crystal, space group, system, functional, cell volume per atom [Å^3/atom], measured
Ta2CSi, "Pmm2, no. 25", -, SCAN, 14.2, -
2H-SiC, P63mc, at 1.5 GPa, GFN1-xTB (tight binding), 11.2, SiC (P63mc) at ambient pressure: volume 10.34 Å³/atom (diffraction)
Mo3Ni, Pm-3m, -, GGA-PBE, 14.5, -
WCu, "P4/nmm, no. 129", -, DFT-LDA, 13.5, -
LuAuGe, "P63mc, no. 186", at 8 GPa, r²SCAN, 18.7, LuAuGe (P63mc) at ambient pressure: volume 19.68 Å³/atom (diffraction)
Hf3ZrN4, "P-6m2, no. 187", -, r²SCAN, 11.7, -
AuCu3-type YIn3, Pm-3m, at 4 GPa, r²SCAN, 23.2, YIn3 (Pm-3m) at ambient pressure: volume 24.33 Å³/atom (diffraction)
graphite (carbon), "P63/mmc, no. 194", (0001) plane strained biaxially by +0.5%, DFT-LDA, 8.5, unstrained C (P63/mmc): volume 8.82 Å³/atom (diffraction)
AgTi3, I4/mmm, -, GGA-PBEsol, 16.4, AgTi3 (P4/mmm): volume 17.31 Å³/atom (diffraction)
cubic perovskite potassium metatantalate, -, (001) plane strained biaxially by -1.2%, r²SCAN, 12.5, "unstrained KTaO3 (Pm-3m): volume 12.69 Å³/atom (298 K, diffraction)"
Ru3Mo, "Pm-3m, no. 221", -, CHGNet 0.3.0 (machine-learned potential), 14.4, -
Ga3N2P, "P3m1, no. 156", -, r²SCAN, 14.1, -
GaBP2, "P3m1, no. 156", (0001) plane strained biaxially by +3.6%, PET-OMat-S (machine-learned potential), 17.0, -
Zn2STe, "P3m1, no. 156", at 0.5 GPa, GGA-PBEsol, 23.3, -
PtIn2, "Fm-3m, no. 225", -, GGA-PBEsol, 21.6, volume 21.37 Å³/atom (diffraction)
strontium digallide, "P6/mmm, no. 191", -, r²SCAN, 25.7, -
zinc silicon nitride, "R-3m, no. 166", (11-20) plane strained biaxially by -1%, PET-OMat-S (machine-learned potential), 8.7, -
rock-salt YAs, Fm-3m, -, GGA-PBE, 24.7, volume 24.21 Å³/atom (diffraction)
ScAlN2, P4/nmm, -, TPSS, 10.1, -
caesium peroxide, "Immm, no. 71", -, PET-MAD-S 1.6 (machine-learned potential), 26.2, volume 26.11 Å³/atom (diffraction)
ZnCdSe2, "Cm, no. 8", -, GGA-PBE, 26.6, -
BN, Fmm2, -1.5% biaxial strain in the (010) plane, DFT-LDA, 8.5, unstrained BN (F-43m): volume 5.91 Å³/atom (diffraction)
titanium(II) selenide, "P-6m2, no. 187", -, GGA-PBE, 17.3, TiSe (P63/mmc): volume 17.06 Å³/atom (diffraction)
zinc-blende beryllium monosulfide, -, -, GGA-PBE, 14.6, -